Calculated properties

Task: estimate the DFT-HSE06 result for Heusler LuPd$_2$Sn (shear strain of +1.5% between the [001] and [110] directions).
Answer: calculated band gap 0.00 eV
In the lab, unstrained LuPd2Sn (Fm-3m) shows a band gap of 0 eV (a metal, no gap).

Task: estimate the DFT-HSE06 result for tetragonal Zr$_7$Au (P4/mmm, #123) (with the lattice vectors of Nb$_7$Au).
Answer: calculated band gap 0.00 eV

Q: What does DFT-HSE06 give for Ba2AlSi3 (Imm2) (on the lattice of Ca2AlSi3)?
A: The calculated band gap is 0.00 eV.

Q: What does RS-DDH give for monoclinic ordered MgBiAs$_{0.5}$P$_{0.5}$ (C2, #5)?
A: The calculated band gap is 0.61 eV.

Q: What does HSE06+D3(BJ) give for trigonal Ga$_6$Se$_5$S (P3m1, #156)?
A: The calculated band gap is 1.76 eV.

Q: What does vdW-DF2 give for trigonal TaMo$_2$S$_5$Se (P3m1, #156)?
A: The calculated band gap is 0.00 eV.

Task: estimate the DFT-HSE06 result for RbAgH2Cl4 (I222).
Answer: calculated band gap 4.79 eV

Q: What does HSEsol give for tetragonal CsAuS$_2$ (P4/mbm, #127)?
A: The calculated band gap is 1.99 eV.

Q: What does DFT-HSE06 give for monoclinic Mg$_2$CdS$_3$ (Cc, #9)?
A: The calculated band gap is 3.58 eV.

Task: estimate the WC result for tetragonal CoAl$_5$ (I4/mcm, #140).
Answer: calculated band gap 0.00 eV

Q: What does HISS give for LaAuZn2Ge (I4mm)?
A: The calculated band gap is 0.00 eV.

Q: What does DSH give for monoclinic InSe (C2/m, #12) (+0.75% isotropic strain within the (100) plane)?
A: The calculated band gap is 2.03 eV.
Experiment gives unstrained InSe (phase not stated) a band gap of 1.2 eV.

Task: estimate the DFT-HSE06 result for BaCaCu4In2 (Pmm2).
Answer: calculated band gap 0.00 eV

Task: estimate the DFT-r2SCAN result for tetragonal Mn$_2$Sn (P4/nmm, #129).
Answer: calculated band gap 0.00 eV

Q: What does DFT-PBEsol give for Zr3TaC2N2 (R-3m) (+1.5% biaxial strain in the (0001) plane)?
A: The calculated band gap is 0.00 eV.

Task: estimate the DFT-HSE06 result for MnIrCoGe (F-43m) (at 3 GPa).
Answer: calculated band gap 0.00 eV

Q: What does SOGGA11-X give for monoclinic Ba$_3$In$_2$As$_4$ (C2/m, #12)?
A: The calculated band gap is 2.02 eV.

Task: estimate the r2SCAN+rVV10 result for tetragonal Hf$_2$NbAg (P4/mmm, #123).
Answer: calculated band gap 0.00 eV

Q: What does r2SCAN+SOC give for monoclinic ordered Rb$_{0.5}$Cs$_{0.25}$K$_{0.25}$AgTe (C2/m, #12)?
A: The calculated band gap is 0.75 eV.

Task: estimate the rSCAN result for rhombohedral MgSnTe$_2$ (R$\bar{3}$m, #166).
Answer: calculated band gap 0.00 eV

Task: estimate the B3PW91 result for KAlTe2 (I4/mcm).
Answer: calculated band gap 2.90 eV

Q: What does HISS+SOC give for YTaN2O (Pmc21) (on the lattice of LaTaN2O)?
A: The calculated band gap is 2.88 eV.
When unstrained YTaN2O (alloy, Pnma) is measured, the band gap is 2.1 eV (diffuse reflectance).

Task: estimate the DFT-HSE06 result for orthorhombic Ge$_2$Si (Imm2, #44).
Answer: calculated band gap 1.07 eV

Q: What does DFT-HSE06 give for chalcopyrite ZnGeAs$_2$ (+2.4% isotropic strain within the (110) plane)?
A: The calculated band gap is 0.66 eV.
Measurements on unstrained ZnGeAs2 (chalcopyrite, I-42d) find a band gap of 1.15 eV (300 K).

Task: estimate the DFT-HSE06 result for scheelite-type SrMoO$_4$ (under biaxial strain of +1.5% in the (001) plane, other dimensions fixed).
Answer: calculated band gap 5.26 eV

Q: What does DFT-HSE06 give for monoclinic ordered K$_{0.5}$Na$_{0.5}$InI$_{0.5}$Br$_{1.5}$ (Pm, #6)?
A: The calculated band gap is 3.23 eV.

Task: estimate the TPSS result for tetragonal Mo$_2$Cu (I4/mmm, #139) (with the lattice vectors of Mo$_2$Al).
Answer: calculated band gap 0.00 eV

Task: estimate the DFT-PBEsol result for tetragonal B$_3$As$_2$Sb (I$\bar{4}$m2, #119) (-1% isotropic strain within the (001) plane).
Answer: calculated band gap 0.70 eV

Q: What does HISS give for trigonal SiS$_2$ (P3$_2$21, #154) (under 1.5 GPa)?
A: The calculated band gap is 3.94 eV.

Q: What does DFT-HSE06 give for cubic Lu$_3$GaN (Pm$\bar{3}$m, #221)?
A: The calculated band gap is 0.00 eV.

Task: estimate the HSE12s result for tetragonal ZrV$_2$Ru$_3$ (P4/mmm, #123).
Answer: calculated band gap 0.00 eV

Q: What does HSE12s give for CaMg2BiAs (P3m1)?
A: The calculated band gap is 1.16 eV.